First-principles data

With DFT-PBEsol, we obtain for double perovskite La₂MgO₆Ti (uniaxially strained by -0.8% along [100]) an atomic volume of 12.0 Å^3/atom. In experiments on unstrained La2MgO6Ti (P21/c), the volume is 12.10 Å³/atom (diffraction).

With DFT-r2SCAN, we obtain for AlAs₆B₅ (Amm2, No. 38) (remark: doubtful: it includes the strain energy of another functional's geometry) an enthalpy of formation of 0.36 eV per atom.

Calculations on AuHO (Aem2, No. 39) (under biaxial strain of -2.4% in the (100) plane) with DFT-HSE06 (remark: doubtful: the step to a band edge, which was taken from another method's bands, may not hold here) yield a calculated E_gap of 1.17 eV.

With DFT-PBEsol, we obtain for K2PtC2 (P-3m1) (-2% biaxial strain in the (0001) plane) (remark: doubtful: the differences between the cells may be largely numerical noise or rounding) an electron band mass of 0.24 m₀.

With DFT-PBEsol, we obtain for Ag₆Al₅O₁₂Sc (P3̄1m, No. 162) an enthalpy of formation of -2.09 eV per atom.

Calculations on B₁₂C₂Ge (Cm, No. 8) (uniaxially strained by -2.4% along [001]) with DFT-PBEsol yield an a-axis lattice constant of 8.895 Å, a lattice constant b of 5.721 Å, a c of 5.443 Å, a calculated density of 3.164 g/cm^3, a mean nearest-neighbour (NN) spacing of 1.645 Å and a d_min(Ge–first shell) of 1.919 Å.

Calculations on antifluorite magnesium plumbide with DFT-PBEsol (remark: doubtful) yield a density of electronic states g(E) within roughly 0.2 eV on either side of the Fermi level of 0.087 states/eV per atom.

With DFT-r2SCAN, we obtain for HfMoO5 (C2/m) (Cm order with 86% unlike pairs) an atomic volume of 14.3 Å^3/atom.

With RPBE, we obtain for Pb3Ge5 (Cm) (remark: doubtful: it includes the strain energy of another functional's geometry) an enthalpy of formation of 0.21 eV per atom.

Calculations on SnSi5C6 (P3m1) (-1.2% biaxial strain in the (0001) plane) with PBE+D3 yield a harmonic mean of the directional hole effective masses of 0.613 m₀.

Calculations on MgO₃Zn₂ (C2/m, No. 12) (under biaxial strain of -0.75% in the (001) plane) with DFT-PBEsol yield an atomic volume of 9.5 Å^3/atom.

Calculations on GeO₇SiY₂ (Cm, No. 8) (under biaxial strain of +0.5% in the (010) plane) with DFT-PBE yield an a-axis lattice constant of 7.019 Å, a lattice constant b of 9.101 Å, a c of 4.917 Å, a calculated density of 4.225 g/cm^3, a mean nearest-neighbour (NN) spacing of 1.797 Å and a d_min(Ge–first shell) of 1.755 Å.

Calculations on GaN₈Sc₃Y₄ (P2/m, No. 10) with AM05 (remark: doubtful: it includes the strain energy of another functional's geometry) yield an enthalpy of formation of -1.77 eV per atom.

Calculations on B2 rubidium bromide (uniaxially strained by +2.25% along [110]) with DFT-PBEsol yield a calculated density of 4.024 g/cm^3, a mean nearest-neighbour (NN) spacing of 3.501 Å, a d_min(Rb–first shell) of 3.501 Å, a longest Rb–neighbour distance in the first coordination sphere of 3.578 Å and a mean transverse normal strain of -0.586 %. Experiment gives unstrained RbBr (phase not stated) a density of 3.424 g/cm³ (single crystal, 80 K).

With GFN1-xTB (tight binding), we obtain for R8 germanium an atomic volume of 22.4 Å^3/atom. In the lab, Ge (Fd-3m) shows a volume of 22.63 Å³/atom (diffraction).

With MACE-MPA-0 (machine-learned potential), we obtain for TaCu (P-6m2) an isotropic shear modulus μ (Hill approximation) of 17.24 GPa, a modulus of elasticity (Hill average) of 49.61 GPa, an elastic stiffness coefficient c11 of 178.0 GPa, an elastic stiffness coefficient c12 of 172.2 GPa, an elastic stiffness coefficient c13 of 71.28 GPa and an elastic stiffness coefficient c33 of 234.3 GPa.